Calculated properties

tetragonal AuZr$_2$Ge$_2$ (#127), (100) slab, film thickness 3.4 Å by PET-OMat-S (machine-learned potential) -> γ$_{surf}$ 1.29 J m-2
tetragonal GaMn$_2$Ge (#107), (110) slab, film thickness 5.7 Å by HSE (remark: doubtful: it includes the strain energy of another functional's geometry) -> γ$_{surf}$ 0.92 J m-2
NiPt$_2$Fe, (100)-cut slab, ca. 9 Å thick, outermost iron exchanged for manganese by HSE -> calculated electronic band gap 0.00 eV
rhombohedral Ga$_4$HgP$_4$Se (#160), (11$\bar{2}$0) slab, film thickness 3.9 Å by GGA-PBEsol -> IP 5.67 eV
BaSrSeTe (R3m), (11-20) surface, 7.0 Å film by HSE -> IP 4.16 eV
orthorhombic strontium orthostannate (#70) by PBEsol+D3(BJ) -> calculated electronic band gap 2.46 eV; vs experimental value: Sr2SnO4 (Cmce): optical gap 4.6 eV (roughly, at an unstated temperature, by optical absorption)
monoclinic Cu$_5$Se$_2$O (#11), I$_{Se}$ defect, 1 of 8 replaced by DFT-LDA -> density of states within about 0.4 eV of the Fermi energy 0.344 states/eV per atom
Mg8ScPt6 (R-3), (11-20) surface, 7.7 Å film by PET-OMAD-S (machine-learned potential) -> γ$_{surf}$ 1.45 J m-2
trigonal MoY$_2$Ba$_3$O$_9$ (#164), neutral Y$_{Ba}$ defect (site 1 of 2), simulation box of 30 atoms by r²SCAN -> calculated maximum gap around the Fermi energy 2.248 eV, calculated HOMO-LUMO gap 0.000 eV
Sc2IrAl (P4/mmm), (110) surface, 4.7 Å film by r²SCAN -> γ$_{surf}$ 1.51 J m-2
monoclinic IrCuS$_2$ (#11), (110) slab, film thickness 12.2 Å by vdW-DF2 -> CBM depth below vacuum 4.85 eV
monoclinic H$_6$AlO$_4$I (#15), Sn$_{Al}$ defect, 1 of 4 replaced by HSE -> calculated maximum gap around the Fermi energy 1.802 eV, calculated HOMO-LUMO gap 1.421 eV, M$_{tot}$ per cell 1 μB, largest on-site spin moment 0.249 μB
monoclinic WZrPdSe$_6$ (#8), nanosheet, 1-layer-thick film by rev-vdW-DF2 -> density of states within about 0.2 eV of the Fermi energy 0.292 states/eV per atom
tetragonal GaPd$_4$Y$_5$ (#123), (110) slab, film thickness 9.8 Å by GGA-PBEsol -> workfunction 3.33 eV
Rb3TaSe2Po2 (Fmm2), (110) surface, 8.5 Å film by HSE12 -> IP 5.35 eV
tetragonal CuTiZr (#129) by r²SCAN -> elastic stiffness c33 211.0 GPa, elastic stiffness c44 43.89 GPa, isotropic Poisson ratio (VRH) 0.347, longitudinal sound velocity v$_l$ (polycrystalline) 5.129 km s⁻¹, polycrystalline shear wave velocity 2.483 km s⁻¹, elastic Debye temperature θ$_D$ 321.0 K